Q: What does Tersoff (force field) give for tetragonal germanium [P42/mnm, no. 136]?
A: The energy relative to the diamond cubic phase is 204.4 meV/atom.

Task: estimate the DFT (PBEsol) result for tetragonal ordered CdSe0.8Te0.2 [I4/mmm, no. 139].
Answer: bulk elastic modulus 67 GPa

Task: estimate the DFT (PBEsol) result for MgSn2Te3 [P-3m1].
Answer: lowest optical-branch frequency at the BZ center (negative for an imaginary mode) 55.81 cm⁻¹

Task: estimate the DFT (PBEsol) result for hexagonal Mn2Pb [P63/mmc, no. 194].
Answer: atomic volume 16.4 Å^3/atom

Task: estimate the DD-r2SCANH result for tetradymite-type Bi2Se2Te.
Answer: computed band gap E_g 1.21 eV
As measured, Bi2Se2Te (alloy, R-3m) has a band gap of 0.25 eV (ARPES at 10-80 K).

Task: estimate the r2SCAN+SOC result for orthorhombic Ti3MoIr2 [Cmmm, no. 65].
Answer: electronic density of states near the Fermi level (within about 0.2 eV) 0.374 states/eV per atom

Q: What does DFT (r2SCAN) give for trigonal ordered Ge0.375Si0.625C [P3m1, no. 156]?
A: The lowest optical-branch frequency at the BZ center (negative for an imaginary mode) is 88.96 cm⁻¹, the lattice thermal conductivity (κ_xx + κ_yy + κ_zz)/3 at 300 K is 184.1 W m⁻¹ K⁻¹, the lattice thermal conductivity perpendicular to the c axis at 300 K is 228.4 W m⁻¹ K⁻¹ and the orientation-averaged phonon thermal conductivity at 300 K for isotopically pure material is 256.9 W m⁻¹ K⁻¹.

Task: estimate the PET-OMAD-S (machine-learned potential) result for cubic PdIn2 [Fm-3m, no. 225].
Answer: atomic volume 21.4 Å^3/atom

Q: What does rVV10 give for ZrTe2 [R-3m] (-1.2% uniaxial strain along [11-20])?
A: The lowest optical-branch frequency at the BZ center (negative for an imaginary mode) is 93.93 cm⁻¹.

Q: What does DFT (LDA) give for tetragonal ordered In0.4Al0.6P [I-4m2, no. 119] (pressure: 3 GPa)?
A: The lowest optical-branch frequency at the BZ center (negative for an imaginary mode) is 53.64 cm⁻¹.

Task: estimate the r2SCAN+rVV10 result for rhombohedral SnBi2S2Te2 [R3m, no. 160].
Answer: atomic volume 29.7 Å^3/atom

Task: estimate the r2SCAN+D3(BJ) result for cubic SiN2 [Pa-3, no. 205] (+2% strain applied along the [111] axis) (remark: without LO-TO splitting).
Answer: top zone-centre optical mode 1018 cm⁻¹